At the SCAN level, alpha-manganese(II) molybdate shows a spin moment of Mn of 4.06 μB.
At the B3LYP level, manganese(II) aluminate spinel [Fd-3m] shows a spin moment of Mn of 4.01 μB. Experimentally, it has an ordered moment of 3.91 μB (cubic, for Mn, 4.2 K).
At the HSE06+D3 level, Mn3Sn [P63/mmc] (remark: D3 may have made this false) shows a spin moment of Mn of 4.30 μB. As measured, it has an ordered moment of 2.54 μB (single crystal, for Mn, single-crystal neutron diffraction at 300 K).
At the optB86b-vdW level, L12 Mn3Ir [Pm-3m] shows a spin moment of Mn of 2.53 μB. As measured, Mn3Ir (Pm-3m) has an ordered moment of 2.6 μB (L12 (AuCu3 type), for Mn).
At the optB86b-vdW level, α-MnS [Fm-3m] shows a spin moment of Mn of 3.37 μB. As measured, it has an ordered moment of 5 μB (α, for Mn, low temperature, neutron diffraction).
At the r2SCAN level, Mn3Si (trimanganese silicide) [Fm-3m] shows a spin moment of Mn of 3.09 μB. Experimentally, it has an ordered moment of 2 μB (Heusler type, for Mn, Mn I site, approximate).
At the RPBE level, K2Mn(SO4)2·2H2O [P-1] (remark: it relaxed far from the starting structure) shows a spin moment of Mn of 4.22 μB.
According to r2SCAN+D4, Ni2In-type MnPtGa has a spin moment of Mn of 4.01 μB.
According to PBE+U, tetragonal dimanganese antimonide has a spin moment of Mn of 4.62 μB. Measurements on Mn2Sb (P4/nmm) find an ordered moment of 2.1 μB (for Mn, site I, neutron diffraction).
According to LDA, hexagonal Mn5Si3 has a spin moment of Mn of 0.00 μB. In the lab, it shows an ordered moment of 2.3 μB (for Mn, the largest of the sites' moments).
According to HSE06, sursassite (Mn2Al3Si3O11(OH)3) has a spin moment of Mn of 4.29 μB.
At the vdW-DF-cx level, braunite (Mn7SiO12) shows a spin moment of Mn of 3.88 μB.
According to revPBE, chalcopyrite manganese germanium diarsenide has a spin moment of Mn of 3.84 μB.
According to r2SCAN+D4, half-Heusler MnNiSb [F-43m] has a spin moment of Mn of 3.86 μB and a spin moment of Ni of 0.18 μB. Experimentally, it has an ordered moment of 3.85 μB (half-Heusler, for Mn, spin moment only, XMCD sum rules) and an ordered moment of 0.19 μB (for Ni, at 15 K, by polarised neutron scattering).
At the HSEsol level, Heusler Ru2MnGa [Fm-3m] shows a spin moment of Mn of 3.49 μB.
At the r2SCAN0 level, MnPd intermetallic [Pm-3m] shows a spin moment of Mn of 4.47 μB. Measurements on MnPd (CuAuI type, P4/mmm) find an ordered moment of 4.4 μB (for Mn, 298 K, neutron diffraction).